{"formula": "NaHTe", "sg": "P21/m, #11", "xc": "HSE", "average volume per atom [Å^3/atom]": 24.3}
{"formula": "Y6InBiO2", "sg": "Fm-3m, #225", "case": "+1% uniaxial deformation along [110]", "xc": "GGA-PBEsol", "average volume per atom [Å^3/atom]": 21.3}
{"formula": "HgBe5S3Se3", "sg": "P3m1, #156", "xc": "r²SCAN", "average volume per atom [Å^3/atom]": 17.5}
{"formula": "ordered RbCd0.5Zn0.5Sb", "sg": "P-6m2, #187", "xc": "LDA", "average volume per atom [Å^3/atom]": 32.7}
{"formula": "iridium monosilicide", "sg": "P21/c, #14", "xc": "r²SCAN+SOC", "average volume per atom [Å^3/atom]": 13.8, "experiment": "IrSi (Pnma): volume 13.99 Å³/atom (diffraction)"}
{"formula": "MgZn2SSe2", "sg": "I-4m2, #119", "xc": "PBEsol+D3", "average volume per atom [Å^3/atom]": 22.4}
{"formula": "KTlS3", "sg": "Cmc21, #36", "xc": "r²SCAN", "average volume per atom [Å^3/atom]": 27.0}
{"formula": "Fr2MnI2Cl4", "sg": "I4/mmm", "xc": "HSE", "remark": "doubtful: the cells may differ in a second way, such as a distortion that only some of them made, so their differences needn't come from the stated change", "average volume per atom [Å^3/atom]": 37.1}
{"formula": "Al4NAs2P", "sg": "I-4, #82", "xc": "GGA-PBEsol", "average volume per atom [Å^3/atom]": 18.3}
{"formula": "CsK2Au3Bi2", "sg": "R-3m, #166", "xc": "PET-OMAD-S (machine-learned potential)", "average volume per atom [Å^3/atom]": 31.5}
{"formula": "WRu2Ir", "sg": "P4/mmm", "xc": "r²SCAN", "average volume per atom [Å^3/atom]": 14.2}
{"formula": "RbAgBr2", "sg": "P4/nmm, #129", "xc": "MACE-MPA-0+D3(BJ) (machine-learned potential)", "average volume per atom [Å^3/atom]": 33.7}
{"formula": "ZnGa2SnN4", "sg": "Pmm2", "xc": "GGA-PBEsol", "average volume per atom [Å^3/atom]": 12.4}
{"formula": "AgMnO2", "sg": "P2/c, #13", "xc": "GGA-PBEsol", "average volume per atom [Å^3/atom]": 11.8}
{"formula": "Pt7Ni2", "sg": "P-31m, #162", "case": "at a pressure of 5 GPa", "xc": "MEAM (force field)", "average volume per atom [Å^3/atom]": 14.0}
{"formula": "Sc3GaO", "sg": "Pmmm, #47", "xc": "GGA-PBEsol", "average volume per atom [Å^3/atom]": 16.3}